PBEsol run on cubic Ru₂Si (Fm-3m) (remark: without LO-TO splitting) finished: highest optical phonon frequency at Γ = 405 1/cm
PBEsol run on hexagonal NbAgAu (P6₃/mmc) (remark: without LO-TO splitting) finished: highest optical phonon frequency at Γ = 206 1/cm
r²SCAN+D3(BJ) run on rhombohedral SrMg₂Sb₂O₈ (R-3) (remark: without LO-TO splitting) finished: highest optical phonon frequency at Γ = 797 1/cm
BEEF-vdW run on trigonal Sn₂P₂Te₅ (P-3m1), same cell size and shape as Ge₂P₂Te₅ (remark: without LO-TO splitting) finished: highest optical phonon frequency at Γ = 249 1/cm
HSE06 run on A15 trichromium silicide, -3.6% biaxial strain in (110), no Poisson relaxation (remark: without LO-TO splitting) finished: highest optical phonon frequency at Γ = 514 1/cm
PBEsol run on tetragonal MgPt₂In (I4/mmm), -3% biaxial strain parallel to (001) (remark: without LO-TO splitting) finished: highest optical phonon frequency at Γ = 310 1/cm
rVV10 run on trigonal HfZrPtTe₆ (P3m1) (remark: without LO-TO splitting) finished: highest optical phonon frequency at Γ = 208 1/cm
PBEsol run on zinc-blende CdTe (F-43m), +3% shear strain between [001] and [110] (remark: without LO-TO splitting) finished: highest optical phonon frequency at Γ = 142 1/cm [expt.: unstrained CdTe (F-43m): highest zone-centre phonon = 141 cm⁻¹ (Raman scattering)]
r²SCAN run on hexagonal SrCaNCl (P6₃mc) (remark: without LO-TO splitting) finished: highest optical phonon frequency at Γ = 489 1/cm
PBEsol run on tetragonal B₂CSe (I-42d) (remark: without LO-TO splitting) finished: highest optical phonon frequency at Γ = 984 1/cm
PBEsol run on tetragonal ordered Hf₀.₅Zr₁.₅Ag (P4mm) (remark: without LO-TO splitting) finished: highest optical phonon frequency at Γ = 202 1/cm
r²SCAN+D3(BJ) run on kawazulite (Bi₂Te₂Se), uniaxial [1-100] strain of +3%, laterally clamped (remark: without LO-TO splitting) finished: highest optical phonon frequency at Γ = 150 1/cm [expt.: Bi2Te2Se (R-3m): highest zone-centre phonon = 155 cm⁻¹ (at 10 K, by Raman scattering, on a single crystal)]
r²SCAN run on rhombohedral NaLaTe₂ (R-3m) (remark: without LO-TO splitting) finished: highest optical phonon frequency at Γ = 156 1/cm
PBEsol run on hexagonal Ti₆CuSn₂ (P-62m) (remark: without LO-TO splitting) finished: highest optical phonon frequency at Γ = 274 1/cm
PBEsol run on tetragonal TaNi₆Sn (P4/mmm) (remark: without LO-TO splitting) finished: highest optical phonon frequency at Γ = 262 1/cm
HSE06 run on rhombohedral vanadium monoxide (R-3m) (remark: without LO-TO splitting) finished: highest optical phonon frequency at Γ = 506 1/cm
PBEsol run on MgCdZn2S4 (Cm), +2.4% biaxial strain in the (001) plane, other dimensions held (remark: without LO-TO splitting) finished: highest optical phonon frequency at Γ = 323 1/cm
HISS run on tetragonal RaAuSF (P4/nmm) (remark: without LO-TO splitting) finished: highest optical phonon frequency at Γ = 279 1/cm
PET-OMAD-S (machine-learned potential) run on tetragonal Al₄C₂SSe (I-4) (remark: without LO-TO splitting) finished: highest optical phonon frequency at Γ = 755 1/cm
SevenNet-0 (machine-learned potential) run on NaRuF6 (P312) (remark: without LO-TO splitting) finished: highest optical phonon frequency at Γ = 612 1/cm
PBEsol run on tetragonal LiAuMoSe₄ (I-4) (remark: without LO-TO splitting) finished: highest optical phonon frequency at Γ = 328 1/cm
r²SCAN run on trigonal MgZn₅Se₆ (P3m1), same cell size and shape as MgZn₅S₆ (remark: without LO-TO splitting) finished: highest optical phonon frequency at Γ = 403 1/cm
PBEsol run on Ra2AuInO4 (P4/mmm), -0.75% biaxial strain in the (110) plane (remark: without LO-TO splitting) finished: highest optical phonon frequency at Γ = 658 1/cm
HSE06 run on monoclinic scandium dioxide (C2/m), uniaxial strain ε = +3% along [100] (remark: without LO-TO splitting) finished: highest optical phonon frequency at Γ = 1029 1/cm
PET-MAD-S 1.6 (machine-learned potential) run on Ga2At3 (I41/amd), -1.5% biaxial strain in the (110) plane (remark: without LO-TO splitting) finished: highest optical phonon frequency at Γ = 123 1/cm
PBEsol run on GaAlO2 (R-3m), -1.2% uniaxial strain along [1-100] (remark: without LO-TO splitting) finished: highest optical phonon frequency at Γ = 702 1/cm
LDA run on orthorhombic Pb₃C₂Ge (Imm2) (remark: without LO-TO splitting) finished: highest optical phonon frequency at Γ = 517 1/cm
r²SCAN+D3(BJ)-ATM run on trigonal KNaPH (P3m1) (remark: without LO-TO splitting) finished: highest optical phonon frequency at Γ = 2218 1/cm
r²SCAN run on triclinic La₃AuS₆ (P-1), -3.6% biaxial strain parallel to (001) (remark: without LO-TO splitting) finished: highest optical phonon frequency at Γ = 362 1/cm
Stillinger-Weber (force field) run on trigonal Hg₂ZnSe₃ (P3m1) (remark: without LO-TO splitting) finished: highest optical phonon frequency at Γ = 313 1/cm
PBEsol run on tetragonal CsK₄CuO₂S (P4/mmm), same cell size and shape as RbK₄CuO₂S (remark: without LO-TO splitting) finished: highest optical phonon frequency at Γ = 667 1/cm
PBEsol run on hexagonal Fe₃Zn (P-6m2) (remark: without LO-TO splitting) finished: highest optical phonon frequency at Γ = 368 1/cm